First-principles data

## Zn2Sn2HgTe5 in P1
PET-OMAD-S (machine-learned potential) results
E_f: -0.2 eV per atom

## Ag5Au2 in #139
r2SCAN results
incompressibility: 115 GPa

## MnPt4Co5 in #83
WC results
remark: doubtful: it includes the strain energy of another functional's geometry
E_f: 0.0 eV per atom

## Cs4AuI2Cl in P-1
PET-MAD-S 1.6 (machine-learned potential) results
remark: without LO-TO splitting
ω_max(Γ): 97 cm⁻¹

## MgMn2Sn2O5 in #8
PBEsol results
remark: not the ground state
mean atomic volume: 16 Å³/atom

## Mn2Pt3Zn in #164
r2SCAN results
remark: not the ground state
net magnetic moment μ: 1.5 μB/atom

## CeNi in #221
LDA results
E_f: -0.1 eV per atom
experimental value: CeNi (Cmcm): formation enthalpy -60.6 kJ/mol (powder, high-temperature direct synthesis calorimetry)

## Y2PdCu3Ga4 in #115
HSE06 results
density of states within about 0.2 eV of the Fermi energy: 0.393 states/eV per atom